Computed values

DFT-PBE run on Y2AlSi2 [#71], (100) slab, 8.1 Å slab finished: calculated band gap E_g = 0.00 eV
RPBE run on fcc Au, (001) slab, 12.2 Å slab finished: calculated band gap E_g = 0.00 eV [experiment: bulk Au (Fm-3m): band gap 0 eV (a metal, no gap)]
DFT (LDA) run on BaCuP [P63/mmc], (11-20) surface, 6.1 Å film finished: calculated band gap E_g = 0.38 eV
r2SCAN+D3(BJ) run on Rh2O3 [R-3c], (0001) surface, 4.7 Å film finished: calculated band gap E_g = 0.00 eV [experiment: bulk Rh2O3 (corundum, R-3c): optical gap 1.22 eV (298 K, indirect, reflectance)]
HSE06@PBE run on AgTlSe [#62], (010) slab, 9.4 Å slab finished: calculated band gap E_g = 1.88 eV
PBEsol+D3(BJ) run on α-quartz SiO2 [P3121], (0001) surface, 9.2 Å film finished: calculated band gap E_g = 3.49 eV [experiment: bulk SiO2 (quartz, P3121): band gap 9.0 eV (approximate)]
PBE+D3(BJ) run on ZnSn3O4 [#107], 2D sheet, thickness of 2 layers finished: calculated band gap E_g = 1.65 eV
DFT-PBEsol run on Ba2SnO4 [#139], (001) slab, 6.7 Å slab finished: calculated band gap E_g = 2.23 eV
HSE06@PBE run on sinoite (Si2N2O) finished: calculated band gap E_g = 6.58 eV
DFT-PBEsol run on B1 MgSe, (001) slab, 16.3 Å slab finished: calculated band gap E_g = 1.85 eV [experiment: bulk MgSe (zincblende, F-43m): band gap 4.0 eV]
HSE06@PBE run on orthorhombic ZnGeN2 [#33], (100) slab, 8.3 Å slab finished: calculated band gap E_g = 2.13 eV [experiment: bulk ZnGeN2 (Pna21): band gap 3.2 eV]
PW91 run on Bi3Fe3S8 [#166] finished: calculated band gap E_g = 0.00 eV